Simulation summary

* ZrTi₂Nb₆ [#69]: r2SCAN meta-GGA cell volume per atom 18.4 Å3/atom
* Rb₂PdF₂I₂ [#25]: LAK (remark: doubtful: it includes the strain energy of another functional's geometry) heat of formation -1.86 eV/atom
* CuMnAs [#129], -3% biaxial strain parallel to (001), zero out-of-plane strain: r2SCAN meta-GGA (remark: not the ground state; doubtful: it relaxed to a cell whose proportions differ from the given one's by over 8%) DOS near EF (about ±0.2 eV) 0.429 states/eV per atom, electron spin polarization in an energy window around EF -26.55 %, maximum site-projected spin moment 4.028 Bohr magnetons, strain energy 16.08 meV per atom, average in-plane stress (σxx + σyy)/2 (tensile > 0) -5.727 GPa [measured: CuMnAs (tetragonal Cu2Sb type, P4/nmm): ordered moment = 3.6 μB (film, for Mn, 300 K, neutron diffraction)]
* CdZn2Te3 [Cmc21]: r²SCAN+rVV10 cell volume per atom 30.2 Å3/atom
* Cu7Ge [Fm-3m], +0.75% shear strain between [110] and [001]: optB88-vdW DOS near EF (about ±0.2 eV) 0.266 states/eV per atom, strain energy 0.154 meV per atom, shear stress τ 0.536 GPa
* Ta₅Cr [#123]: r2SCAN meta-GGA (remark: without LO-TO splitting) highest optical phonon frequency at Γ 227 1/cm
* KRb₃Cl₄F₄ [#38]: r2SCAN meta-GGA heat of formation -2.00 eV/atom
* Ta2Ti3Ir [R-3m]: HISS DOS near EF (about ±0.2 eV) 0.516 states/eV per atom
* V₂Pd₅Pt [#139]: SCAN calculated band gap 0.00 eV
* Cs2ThBrCl4I [I4mm]: DFT (PBEsol) cell volume per atom 37.5 Å3/atom
* Cd₂Hg₂ZnS₅ [#8]: DFT-LDA average electron effective mass 0.07 m_0
* Sr2Zn [I4/mcm]: PET-MAD-S 1.6 (machine-learned potential) (remark: without LO-TO splitting) highest optical phonon frequency at Γ 112 1/cm
* YLaAl₄ [#216], lattice fixed to that of YScAl₄: SOGGA (remark: without LO-TO splitting) highest optical phonon frequency at Γ 438 1/cm
* Hf3Mn2In [Cmmm], on the lattice of Hf3Ti2In: HISS calculated band gap 0.00 eV
* CoMoN₂ [#194]: HSE06 hybrid DFT net spin moment 0.75 Bohr magnetons per atom
* Cu₂HgSiSe₄ [#121]: PET-OMAD-S (machine-learned potential) Hill-averaged shear modulus GH 22.93 GPa, isotropic Young's modulus in the Voigt–Reuss–Hill (VRH) scheme 61.73 GPa, C11 87.83 GPa, C12 59.80 GPa, C13 57.78 GPa, C33 77.59 GPa
* Y₂PdAg [#225]: DFT (PBEsol) cell volume per atom 21.8 Å3/atom
* Mg₂HgZnTe₄ [#121]: HSE06 hybrid DFT calculated band gap 1.84 eV
* Mo4S3Se3Te2 [P3m1]: rVV10 (remark: without LO-TO splitting) highest optical phonon frequency at Γ 354 1/cm
* Sc3Sb2S [P-3m1]: DFT (PBEsol) bulk modulus 81 GPa
* BaPtSn₂ [#166]: r2SCAN meta-GGA DOS near EF (about ±0.2 eV) 0.356 states/eV per atom, mean Fermi velocity ⟨vF⟩ 6.982 10⁵ m/s, direction-averaged Drude plasma frequency 4.193 eV, basal-plane Drude plasma energy ħω_p 4.704 eV, bare c-axis plasma frequency ωp,c 2.914 eV, ρ0λ averaged over transport directions 21.07 10⁻¹⁶ Ω m²
* rutile GeO₂, uniaxial strain ε = -0.8% along [001]: r2SCAN meta-GGA cell volume per atom 9.3 Å3/atom [measured: unstrained GeO2 (P42/mnm): volume = 9.21 Å³/atom (diffraction)]
* SnCo₃Ge₂ [#191]: HSEsol DOS near EF (about ±0.2 eV) 0.236 states/eV per atom
* MgZnS₂ [#122], uniaxial strain ε = +1% along [110]: HSE06 hybrid DFT (remark: without LO-TO splitting) highest optical phonon frequency at Γ 349 1/cm
* NbFePt₂ [#123]: HSE06 hybrid DFT DOS near EF (about ±0.2 eV) 0.537 states/eV per atom, electron spin polarization in an energy window around EF 17.99 %, maximum site-projected spin moment 3.283 Bohr magnetons
* CuAsO₄ [#82]: r2SCAN meta-GGA hole effective mass (harmonic mean over directions) 2.473 m_0
* Mg₂Hg₂Te₃Se [#8]: SevenNet-0 (machine-learned potential) cell volume per atom 33.7 Å3/atom
* Rh₃Zn₂Sb [#164], uniaxial strain ε = +3% along [112̄0]: r²SCAN+SOC cell volume per atom 14.7 Å3/atom
* MgSi₂O₅ [#63]: SevenNet-l3i5 (machine-learned potential) (remark: without LO-TO splitting) highest optical phonon frequency at Γ 888 1/cm
* PdAuIn₂ [#123], lattice fixed to that of PdNiIn₂: r2SCAN meta-GGA mean nearest-neighbour distance 2.745 Å, average distance from the Au site to its 8 nearest neighbors 2.809 Å
* Ga7P2Bi4Sb [R3m]: DFT (PBEsol) DOS near EF (about ±0.4 eV) 0.117 states/eV per atom
* ZnTe: DFT (PBEsol) signed birefringence (nε − nω) 0.000